Computed values

Compound  Space group  System  Functional  Remark  Result  expt.
F2HNa3  P-3m1  -  r2SCAN+D3(BJ)  -  calculated energy band gap 4.05 eV  -
Hg3MgS6Zn2  Cm  neutral missing S atom (next to 3 Hg and 1 Mg), 36-atom cell, from the pure elements  GGA-PBEsol  -  defect formation energy 1.55 eV  -
BiZr  P4/nmm  -  LDA  -  electronic density of states near the Fermi level (within about 0.2 eV) 0.583 states/eV per atom; avg. Fermi velocity vF 5.026 10⁵ m/s  -
Ba2O9Ta5  P4/mmm  neutral missing Ta atom (6-fold site), 32-atom cell  r²SCAN  -  mean outward displacement of first-shell atoms from the defect site 0.157 Å; displacement d_max of the most displaced host atom 0.350 Å  -
Ag2AuS2  I4/mmm  (101) surface plane, 10.8 Å film  MACE-MPA-0 (machine-learned potential)  -  surface formation energy 0.23 J/m^2  -
AuSe4Y5  I4/m  (100) surface plane, 9.0 Å film  r²SCAN  -  work function 2.79 eV  -
BiGaHfPt2Zr  I-4  -  r²SCAN  -  cell volume per atom 21.2 A^3/atom  -
AgGa6Sn  P4/mmm  Mg substitutional on Ag, 1 in 4  r2SCAN+SOC  -  electronic density of states near the Fermi level (within about 0.4 eV) 0.344 states/eV per atom  -
DyAl  -  (110) film, about 10 Å thick, with Lu for the outermost Dy  PBEsol+SOC  -  calculated energy band gap 0.00 eV  -
Pt2Ni  I41/amd  (001) surface, 11.4 Å film  GGA-PBEsol  -  electronic density of states near the Fermi level (within about 0.2 eV) 1.579 states/eV per atom; electron spin polarization in an energy window around EF -46.23 %; maximum spin magnetic moment on a single atom 0.828 μB  -
AgCu2I4  I-4  neutral missing Ag atom, 35-atom cell, from the pure elements  GGA-PBEsol  -  defect formation energy 0.65 eV  -
pyrite palladium diselenide  -  (010) surface plane, 12.0 Å film  GGA-PBEsol  -  mean NN distance 2.460 Å; film thickness measured between the outermost atomic centers 10.81 Å; shortest interatomic distance 2.403 Å  -
GaPt2Sc2  Immm  (100) surface plane, 6.3 Å film  GGA-PBEsol  -  work function 4.22 eV  -
Ag5Al3  R3m  In substitutional on Ag (site 4 of 5), 1 in 20  r²SCAN  -  electronic density of states near the Fermi level (within about 0.4 eV) 0.269 states/eV per atom  -
ordered Zn0.375Cd0.625S  Cm  -  r²SCAN  doubtful: it includes the strain energy of another functional's geometry  heat of formation -0.85 eV per atom  -
La2Ni2O5  C2/c  N substitutional on O (4-fold site), 1 in 20  BEEF-vdW  doubtful: the moment doesn't fit the electron count, so bands are partly filled on this k-mesh  total magnetic moment per cell 6.487 μB; maximum spin magnetic moment on a single atom 1.292 μB  -
HfS2SnTe2  P-3m1  neutral missing Sn atom, 24-atom cell  r2SCAN+D3(BJ)  -  electronic density of states near the Fermi level (within about 0.4 eV) 0.208 states/eV per atom  -
ordered Sc0.1In0.3Ga0.2Al0.4N  C2  -  PET-MAD-S 1.6 (machine-learned potential)  -  heat of formation -0.95 eV per atom  -
BiCsLiTl  R3m  -  HSE06  -  calculated minimum vertical band gap 1.070 eV; direction-averaged hole mass mh (harmonic mean) 0.351 m_0  -
ordered K0.5Na0.5TlO  Cm  (010) surface plane, 5.3 Å film  HISS  -  calculated energy band gap 1.63 eV  -
MoPd8  I4/mmm  -  r²SCAN  -  cell volume per atom 14.9 A^3/atom  -
CuGaZr  P-6m2  (11-20) surface plane, 4.1 Å film  HSE06  -  electronic density of states near the Fermi level (within about 0.2 eV) 0.839 states/eV per atom  -
CoErSi2  Cmcm  -  GGA-PBEsol  -  lattice parameter a 3.979 Å; unit-cell edge length b 16.22 Å; c-axis lattice parameter 3.886 Å; crystal density 7.476 g cm⁻³; mean NN distance 2.412 Å; shortest interatomic distance 2.201 Å  -
cobalt metal  R-3m  (0001) surface plane, 22.6 Å film  GGA-PBEsol  -  magnetic moment per atom 1.68 μ_B/atom  -
La3Pt4Ge2  C2/m  neutral La vacancy (site 1 of 2), 27-atom cell, from the pure elements  BLYP  doubtful: it includes the strain energy of another functional's geometry  defect formation energy 3.26 eV  -
MnAlSi  P4/nmm  (100) surface, 9.5 Å film  HSE06  -  electronic density of states near the Fermi level (within about 0.2 eV) 0.261 states/eV per atom; electron spin polarization in an energy window around EF -1.08 %; maximum spin magnetic moment on a single atom 3.534 μB  -
Cu3Ni4Ti  I4/mmm  -  GGA-PBEsol  without LO-TO splitting  highest Γ-point phonon frequency 290 cm^-1  -
BaPSc  P4/nmm  -  LDA  doubtful: it includes the strain energy of another functional's geometry  heat of formation -1.00 eV per atom  -
MgMnZn6  Amm2  (010) surface plane, 4.1 Å film  GGA-PBEsol  doubtful  electron spin polarization in an energy window around EF -0.89 %  -
alpha-trizinc divanadate  -  Te substitutional on vanadium, 1 in 4  mBEEF  doubtful  calculated width of the largest electronic gap close to EF 1.483 eV  undoped Zn3V2O8 (Cmce): band gap = 2.96 eV (powder, UV-vis absorption edge with integrating sphere)
B2 ScZn  -  neutral missing Zn atom, 32-atom cell, Sc-rich  PET-OMat-S (machine-learned potential)  -  defect formation energy 0.86 eV  -
Co2Rb2RhS4  Fmmm  -  r²SCAN  -  heat of formation -0.86 eV per atom  -